DFT results

Ti₂GeO₆ (C222, orthorhombic) by AM05 → volume 18.8 Å³ per atom
rocksalt titanium nitride(001) surface, film thickness 14.9 Å by GGA-PBE → work function 2.88 eV; vs observed: TiN (Fm-3m): work function 3.75 eV
H₄AsF (P6₃mc, hexagonal), O_{F} defect, on 1 of 6 sublattice sites by RPBE → net spin moment of the cell 1 μB, largest spin moment on one atom 0.422 μB
berndtite (tin disulfide) (P3̄m1, trigonal), sheet, N = 2 layers by LDA → ionization energy 6.83 eV; vs observed: SnS2 (P-3m1): ionisation energy 6.54 eV
ordered Sn₀.₂₅Ge₀.₇₅Se (Pm3̄m, cubic) by r2SCAN+rVV10 → volume 23.1 Å³ per atom
In₂ScYN₄ (R3̄m, rhombohedral) by r²SCAN → lattice constant a 3.339 Å, lattice constant c 31.78 Å
Ba2TiNbO6 (Cmmm), P substituting for O (next to 2 Ti), 1 in 18 by r2SCAN+D3(BJ) (remark: doubtful: it includes the strain energy of another functional's geometry) → substitution energy 6.18 eV
La2Ni2I (P-6m2), (11-20) surface, 6.1 Å film by MACE-MPA-0 (machine-learned potential) → surface energy 0.70 J/m²
NbZr₃N₄ (I4/mmm, tetragonal), neutral Vac_{Zr} defect (site 2 of 3), 32-atom simulation cell by GGA-PBE → mean outward shift of the defect site's first shell of neighbours 0.036 Å, largest shift of a host atom 0.114 Å
Ca₅Sr(100) surface (C2/m, monoclinic), film thickness 13.0 Å by r²SCAN → work function 3.00 eV
C54 titanium disilicide(100) surface, film thickness 6.0 Å by LDA (remark: doubtful: it includes the strain energy of another functional's geometry) → surface energy 2.48 J/m²
ordered Sc₀.₅In₀.₅N (Pmmn, orthorhombic) by GGA-PBEsol → static dielectric constant 42.1
Cd₃Sb₂P₄ (P4̄3m, cubic) by GGA-PBE → bulk modulus 50 GPa
2H-tantalum disulfide by MACE-MPA-0 (machine-learned potential) (remark: doubtful: it includes the strain energy of another functional's geometry) → formation energy -1.04 eV per atom; vs observed: formation enthalpy -354 kJ/mol (powder, Kubaschewski's thermochemical tables)
Ni7Si4 (P-6m2), Al substituting for Si (3-fold site), 8.33% Al by GGA-PBE → lattice constant a 3.873 Å, lattice constant c 9.870 Å, mean distance from the doped site to its 3 nearest neighbours 2.298 Å, change in volume per atom 0.765 %
BaPCl(010) surface (Cc, monoclinic), film thickness 4.7 Å by LAK → ionization energy 3.92 eV